Computed values

| Compound | Symmetry | Case | expt. | Functional | Remark | Magnetic moment [μB/atom] |
|---|---|---|---|---|---|---|
| Co4NiCu3 | R-3m, #166 | - | - | r²SCAN | - | 0.96 |
| Pr2Zr2O5S2 | I4/mmm, #139 | at p = 10 GPa | - | HSE06 | - | 0.36 |
| MnPt2Co3 | C2/m, #12 | - | - | r²SCAN | - | 1.76 |
| Os4FeGa5 | P4/mmm, #123 | -0.8% biaxial strain parallel to (110) | - | r²SCAN | - | 0.22 |
| Ni3AuC | Pm-3m, #221 | using the Ni3AuO cell parameters | - | r2SCAN+rVV10 | - | 0.19 |
| Ta4Co7Ag | R-3m, #166 | -3% [1-100] uniaxial strain, lateral dimensions fixed | - | PBEsol | - | 0.00 |
| Na2CuBr4 | Cmmm, #65 | - | - | PBEsol | - | 0.14 |
| Ir5CoAl4 | P4/mmm, #123 | +1% biaxial strain parallel to (001) | - | r²SCAN | doubtful: the run may have ended in a false, metastable or unconverged electronic or spin state | 0.00 |
| NaOsBr6 | R-3m, #166 | at p = 1 GPa | - | r²SCAN | - | 0.38 |
| MoPO5 | C2/c, #15 | - | - | N12 | - | 0.14 |
| ZnNiPd6 | P4/mmm | - | - | optPBE-vdW | - | 0.08 |
| FePdNi | Imm2, #44 | - | - | rMS-RPBEl | - | 1.32 |
| Ba3SrRh2O9 | P-3m1, #164 | at p = 3 GPa | - | r²SCAN | - | 0.27 |
| CoNi2Ga | P4/mmm | -3% biaxial strain in the (001) plane | - | HSE06 | - | 0.66 |
| Fe3Co | Immm | +1.5% biaxial strain in the (010) plane | unstrained Fe0.75Co0.25 (alloy, Im-3m): saturation moment per atom = 2.45 μB (magnetization) | BEEF-vdW | - | 2.37 |
| B2 NiMn | Pm-3m | - | - | r²SCAN | - | 2.38 |
| Ni7Si | Fm-3m, #225 | - | - | WC | - | 0.28 |
| ScAgCu2F8 | I-4, #82 | +2.4% biaxial strain parallel to (001) | - | PBE0 | - | 0.17 |
| EuSe2 | P4/nmm | on the lattice of LaSe2 | unstrained EuSe2 (tetragonal, I4/mcm): saturation moment per atom = 2.333 μB (single crystal, in a saturating field, 2 K, isothermal magnetisation) | PBEsol | - | 2.11 |
| iron(III) phosphate | C2, #5 | - | - | mBEEF | - | 0.00 |
| Ba2NiP2 | I4/mmm, #139 | - | - | r²SCAN | - | 0.39 |
| IrCo3Pt | R3m, #160 | - | - | mBEEF | - | 1.28 |
| Nd2Co2Al | Immm, #71 | - | - | PBEsol | doubtful | 1.21 |
| Fe5Co2Ni | Cmm2, #35 | -1% strain applied along the [100] axis | - | r²SCAN | - | 2.21 |